monoclinic Pt$_2$Pd$_2$Si$_3$Ge [#6]
functional: PET-OMat-S (machine-learned potential)
remark: without LO-TO splitting
top zone-centre optical mode: 367 cm⁻¹

GaNbC2 [P63mc], +1.5% biaxial strain in the (11-20) plane
functional: MACE-MPA-0 (machine-learned potential)
remark: doubtful: it relaxed to a cell whose proportions differ from the given one's by over 8%
lowest optical-branch frequency at the BZ center (negative for an imaginary mode): 81.79 cm⁻¹

monoclinic VPtS$_2$Se$_2$ [#12]
functional: r2SCAN+rVV10
mean density of states in a window of roughly ±0.2 eV centred on E$_F$: 0.365 states/eV per atom
spin polarization ratio near the Fermi energy: 58.63 %
largest atomic spin magnetic moment: 1.441 Bohr magnetons

SnZnSSe [P-6m2]
functional: LDA
remark: doubtful: it includes the strain energy of another functional's geometry
E$_{form}$: -0.30 eV/atom

zinc blende indium(III) phosphide [#216], under biaxial strain of -2% in the (001) plane
functional: GFN1-xTB (tight binding)
V/N: 26.2 Å^3/atom
experiment: unstrained InP (F-43m): volume = 25.03 Å³/atom (diffraction)

rhombohedral HfZr$_2$Nb$_2$N$_5$ [#160], under biaxial strain of -1.6% in the (0001) plane
functional: MACE-MPA-0 (machine-learned potential)
E$_{strain}$: 6.625 meV atom⁻¹
⟨σ$_∥$⟩ (tension positive): -5.755 GPa

orthorhombic VPtNi [#44]
functional: PBE
mean density of states in a window of roughly ±0.2 eV centred on E$_F$: 0.793 states/eV per atom
average v$_F$: 3.624 10⁵ m/s

orthorhombic NbMo$_3$S$_8$ [#25], under biaxial strain of -2.4% in the (010) plane
functional: r2SCAN+D3(BJ)
computed energy gap: 0.00 eV

AlB4N5 [Cm], at 4 GPa
functional: rev-vdW-DF2
longest center-to-vertex distance in the Al coordination polyhedron: 1.836 angstrom
change in cell volume: -6.729 %

m-zirconium dioxide, under biaxial strain of +1.5% in the (001) plane
functional: PBE
remark: doubtful
conduction-band effective mass: 1.66 m0

PrAu2Al2 intermetallic [P4/nmm], +1.5% biaxial strain in the (110) plane, other dimensions held
functional: PBEsol
remark: doubtful: the run may have ended in a false, metastable or unconverged electronic or spin state
mean density of states in a window of roughly ±0.2 eV centred on E$_F$: 1.889 states/eV per atom
spin polarization ratio near the Fermi energy: 71.58 %
largest atomic spin magnetic moment: 2.064 Bohr magnetons
E$_{strain}$: 2.128 meV atom⁻¹

tetragonal K$_2$PtBr$_4$ (potassium tetrabromoplatinate) [#123]
functional: r2SCAN
remark: without LO-TO splitting
top zone-centre optical mode: 226 cm⁻¹
experiment: highest zone-centre phonon = 232 cm⁻¹ (powder, far-infrared transmission)

monoclinic ordered Cd$_{0.8}$Hg$_{0.2}$Se [#8]
functional: Stillinger-Weber (force field)
shear modulus (VRH average): 28.43 GPa
VRH Young's modulus: 72.39 GPa

monoclinic ZnInGaTe$_4$ [#5], under biaxial strain of +3% in the (001) plane
functional: r2SCAN
longest center-to-vertex distance in the In coordination polyhedron: 2.844 angstrom
(001) out-of-plane strain: -1.120 %

tetragonal BaCaTi$_2$O$_6$ [#99], under biaxial strain of -2% in the (001) plane
functional: PBE
E$_{strain}$: 2.654 meV atom⁻¹
⟨σ$_∥$⟩ (tension positive): -1.650 GPa

trigonal ZrTi$_2$SSe$_5$ [#156]
functional: PBE+D3(BJ)
E$_{form}$: -1.24 eV/atom

orthorhombic Si$_2$N$_2$O (disilicon dinitride oxide) [#36], under biaxial strain of -1% in the (001) plane
functional: MACE-MPA-0 (machine-learned potential)
E$_{strain}$: 2.433 meV atom⁻¹
⟨σ$_∥$⟩ (tension positive): -3.127 GPa

tetragonal HfNb$_2$N$_3$ [#139]
functional: rev-vdW-DF2
mean density of states in a window of roughly ±0.2 eV centred on E$_F$: 0.294 states/eV per atom

B2 MgDy
functional: PBEsol
V/N: 26.8 Å^3/atom
experiment: volume = 27.13 Å³/atom (diffraction)

3R-MoSSe [#160], uniaxial strain ε = +1% along [11$\bar{2}$0]
functional: SevenNet-l3i5+D3(BJ) (machine-learned potential)
E$_{strain}$: 0.727 meV atom⁻¹
σ (uniaxial, tension positive): 1.271 GPa

orthorhombic TiVN$_2$ [#25], under biaxial strain of +2% in the (010) plane
functional: LDA
mean density of states in a window of roughly ±0.2 eV centred on E$_F$: 0.781 states/eV per atom
average v$_F$: 2.130 10⁵ m/s
E$_{strain}$: 16.01 meV atom⁻¹
⟨σ$_∥$⟩ (tension positive): 14.52 GPa

YCu3Te3 [R-3], on the lattice of YCu3Se3
functional: PBEsol
average nearest-neighbor distance: 2.538 angstrom
avg. NN distance at the Te site (4 neighbors): 2.521 angstrom

tetragonal MgLaLuO$_4$ [#107]
functional: PBE
remark: doubtful: it includes the strain energy of another functional's geometry
E$_{form}$: -2.95 eV/atom

RbAlSiO4 [P63], +1.5% uniaxial strain along [11-20]
functional: PBE
conduction-band effective mass: 0.46 m0